Simulation summary

Q: What does r²SCAN give for CuAlCl4 (space group P-42c)?
A: The computed band gap Eg is 3.1 eV.
Experiment gives it an optical gap of 4.39 eV (powder, diffuse reflectance).

Q: What does r2SCAN + spin-orbit coupling give for holes in CuAuIn2Se4 (space group I-42m) (remark: The undoped crystal's own electrons and holes change the coefficient by 10 μV/K or more up to 10¹⁹ per cm³ at 300 K, up to 10²⁰ at 600 K and up to 10²⁰ at 900 K, and the second set's often at heavier doping and lower temperature too. Those values, of which some even have their sign reversed, hang on the gap, and on giving electrons and holes the same relaxation time. r2SCAN usually makes a gap too narrow. HSE06 gives these bands a gap of 0.22 eV)?
A: The Seebeck coefficient S at T = 600 K and doping concentration 1e+18 cm⁻³ is -24 uV/K, the Seebeck coefficient S at T = 600 K and doping concentration 1e+19 cm⁻³ is 20 uV/K, the Seebeck coefficient S at T = 600 K and doping concentration 1e+20 cm⁻³ is 201 uV/K and the Seebeck coefficient S at T = 600 K and doping concentration 1e+21 cm⁻³ is 105 uV/K.

Task: estimate the HSE06 + spin-orbit coupling result for AuTeI (space group P2_1/c, No. 14).
Answer: 600 K conductivity-to-relaxation-time ratio (undoped) 0.00019 ×10¹⁸ per Ω m s and 900 K conductivity-to-relaxation-time ratio (undoped) 0.012 ×10¹⁸ per Ω m s

Task: estimate the r²SCAN result for Nb2Ir2InSb (space group I-42d, No. 122).
Answer: rms atomic displacement of niobium per Cartesian direction at 298 K 0.058 Å, rms atomic displacement of iridium per Cartesian direction at 298 K 0.059 Å, rms atomic displacement of indium per Cartesian direction at 298 K 0.066 Å and rms atomic displacement of antimony per Cartesian direction at 298 K 0.062 Å

Task: estimate the r2SCAN + spin-orbit coupling result for GeP2Se6 (space group R3, No. 146) (remark: The undoped crystal's own electrons and holes change the coefficient by 10 μV/K or more up to 10¹⁸ per cm³ at 600 K and up to 10²⁰ at 900 K, and the second set's often at heavier doping and lower temperature too. Those values, of which some even have their sign reversed, hang on the gap, and on giving electrons and holes the same relaxation time. r2SCAN usually makes a gap too narrow. HSE06 gives these bands a gap of 1.01 eV).
Answer: 600 K conductivity-to-relaxation-time ratio (undoped) 0.032 ×10¹⁸ per Ω m s and 900 K conductivity-to-relaxation-time ratio (undoped) 0.33 ×10¹⁸ per Ω m s

Task: estimate the r²SCAN result for ordered ZnTe0.125Se0.875 (space group F-43m, No. 216).
Answer: slope of Eg(T) at room temperature from lattice expansion alone -0.08 meV/K, thermal-expansion term of the zero-point band-gap renormalisation -15 meV and ΔEg(300 K) from thermal expansion (incl. zero-point) -28 meV

Task: estimate the r²SCAN result for Sr2MnN3 (space group P-1, No. 2) (temp. 300 K).
Answer: median phonon MFP for thermal transport 31 nm, median group speed of heat-conducting phonon modes 3.0 km s⁻¹ and median τph (heat carriers) 8.8 ps

Task: estimate the r2SCAN+rVV10 result for ordered GeSe0.5S0.5 (space group P2_1/m, No. 11) (temp. 300 K).
Answer: median velocity of phonons carrying heat along the best-conducting direction 1.7 km s⁻¹ and median τ of heat-carrying phonons along the κ_max direction 11 ps

Q: What does r2SCAN+rVV10 give for PdGeSeS2 (space group C2/m, No. 12) (temp. 600 K)?
A: The median velocity of phonons carrying heat along the best-conducting direction is 2.4 km s⁻¹ and the median τ of heat-carrying phonons along the κ_max direction is 7.8 ps.

Q: What does r²SCAN give for EuBi2S4 (space group Pnma, No. 62)?
A: The u_rms(Eu) along a at 298 K is 0.135 Å, the r.m.s. amplitude of vibration of europium parallel to the b axis at 298 K is 0.093 Å, the square root of the c-axis mean-square displacement (MSD) of Eu at 298 K is 0.120 Å, the u_rms(Bi) along a at 298 K is 0.118 Å, the r.m.s. amplitude of vibration of bismuth parallel to the b axis at 298 K is 0.108 Å and the square root of the c-axis mean-square displacement (MSD) of Bi at 298 K is 0.133 Å.

Q: What does r2SCAN and r2SCAN+rVV10 give for Y3AlSe6 (space group Cmc21)?
A: The largest linear electro-optic coefficient is 2.39 pm/V, the largest EO figure of merit n³r is 40.9 pm/V and the largest electro-optic n³r normalised to the permittivity along the field is 3.27 pm/V.

Task: estimate the r2SCAN+U and HSE06 result for Y2MnF8 (space group C2/m, No. 12).
Answer: frequency of the highest polar LO mode 530 cm⁻¹

Q: What does HSE06 + spin-orbit coupling give for electrons in lizardite-1T (Mg3Si2O5(OH)4)?
A: The Seebeck coefficient S at T = 900 K and doping concentration 1e+18 cm⁻³ is -550 uV/K, the Seebeck coefficient S at T = 900 K and doping concentration 1e+19 cm⁻³ is -353 uV/K and the Seebeck coefficient S at T = 900 K and doping concentration 1e+20 cm⁻³ is -168 uV/K.

Task: estimate the r2SCAN+rVV10 result for Cu2HgGeTe3S (space group Cm, No. 8).
Answer: mean vibrational frequency 135 cm⁻¹, Debye temperature from the mean phonon frequency 260 K, width of the largest phonon bandgap 33 cm⁻¹, zero-point vibrational energy (ZPVE) 25.2 meV/atom and isochoric specific heat capacity (298 K) 0.234 J/g·K

Task: estimate the r²SCAN result for Sr2TcO4 (space group I4/mmm) (at 600 K).
Answer: κL ∥ a (within one 100 nm grain) 2.7 W/m-K, lattice thermal conductivity along the b axis within a single 100 nm grain 2.7 W/m-K and grain-interior phonon thermal conductivity parallel to c at 100 nm grain size 2.2 W/m-K

Task: estimate the r²SCAN result for AgCuCdSiS4 (space group I-4).
Answer: Kurtz–Perry effective second-harmonic generation coefficient dKP 7.55 pm/V, largest nonlinear optical coefficient d with fundamental and second harmonic polarised in the same direction 10.3 pm/V and Miller's rule coefficient Δ 0.046 pm/V

Task: estimate the r²SCAN result for HfFe2Si2 (space group Pbcm) (remark: without LO-TO splitting).
Answer: ω_max(Γ) 498 cm⁻¹

Task: estimate the r2SCAN + spin-orbit coupling result for holes in EuGe2-type strontium digermanide (remark: The undoped crystal's own electrons and holes change the coefficient by 10 μV/K or more up to 10²⁰ per cm³ at 300 K, up to 10²⁰ at 600 K and up to 10²⁰ at 900 K, and the second set's often at heavier doping and lower temperature too. Those values, of which some even have their sign reversed, hang on the overlap, and on giving electrons and holes the same relaxation time. r2SCAN can close a real gap. HSE06 gives these bands no gap).
Answer: Seebeck coefficient S at T = 600 K and doping concentration 1e+18 cm⁻³ -31 uV/K, Seebeck coefficient S at T = 600 K and doping concentration 1e+19 cm⁻³ -30 uV/K, Seebeck coefficient S at T = 600 K and doping concentration 1e+20 cm⁻³ -20 uV/K and Seebeck coefficient S at T = 600 K and doping concentration 1e+21 cm⁻³ 21 uV/K

Q: What does r²SCAN give for ordered Mg0.5Hg0.25Zn0.25S (space group I-42m, No. 121)?
A: The average volume per atom is 23 Å3/atom.

Task: estimate the r2SCAN+U result for Ca2CrO4Cl (space group Pbcm, No. 57) (remark: without LO-TO splitting).
Answer: ω_max(Γ) 892 cm⁻¹

Task: estimate the r2SCAN+rVV10 result for HgCdS2 (space group R3m) (at 300 K).
Answer: lattice thermal conductivity 1.2 W/m-K, isotopically pure κph 1.3 W/m-K, lattice thermal conductivity at a grain size of 100 nm 1.1 W/m-K, lattice heat diffusivity 0.82 mm²/s, volumetric heat capacity at constant volume 1.53 MJ/(m³ K) and heat-capacity-weighted mean anharmonic linewidth relative to frequency (%) 5.7

Q: What does r²SCAN give for MoCr2Si6 (space group C222, No. 21) (remark: signs depend on the cell's orientation)?
A: The piezoelectric charge coefficient d14 is -3.9 pC/N, the piezoelectric charge coefficient d25 is 0.7 pC/N and the piezoelectric charge coefficient d36 is -0.9 pC/N.

Q: What does r2SCAN+U give for YCrGeO5 (space group Pbam, No. 55)?
A: The u_rms(Ge) along a at 298 K is 0.054 Å, the r.m.s. amplitude of vibration of germanium parallel to the b axis at 298 K is 0.054 Å, the square root of the c-axis mean-square displacement (MSD) of Ge at 298 K is 0.055 Å, the u_rms(O) along a at 298 K is 0.079 Å, the r.m.s. amplitude of vibration of oxygen parallel to the b axis at 298 K is 0.077 Å and the square root of the c-axis mean-square displacement (MSD) of O at 298 K is 0.065 Å.

Q: What does r²SCAN give for BaCa2Si3O9 (space group P-1)?
A: The highest lattice vibrational frequency is 1115 cm⁻¹, the highest zone-centre LO frequency is 1113 cm⁻¹, the mean vibrational frequency is 444 cm⁻¹, the Debye temperature from the mean phonon frequency is 852 K, the width of the largest phonon bandgap is 89 cm⁻¹ and the zero-point vibrational energy (ZPVE) is 82.6 meV/atom.